DFT results

RhBi2 (space group P21/c) by r²SCAN → average volume per atom 25 A^3/atom [observed: volume = 24.14 Å³/atom (diffraction)]
Nb<sub>2</sub>CSb MAX phase (space group P6<sub>3</sub>/mmc) by PBEsol → average volume per atom 16 A^3/atom
tetragonal GaSbP<sub>2</sub> (space group P-4m2) by PBE → average volume per atom 26 A^3/atom
hexagonal TiC (space group P6<sub>3</sub>/mmc), biaxial ε<sub>∥</sub> = -2%, (10-10) plane by PET-OMat-S (machine-learned potential) → average volume per atom 12 A^3/atom [observed: unstrained TiC (Fm-3m): volume = 10.13 Å³/atom (diffraction)]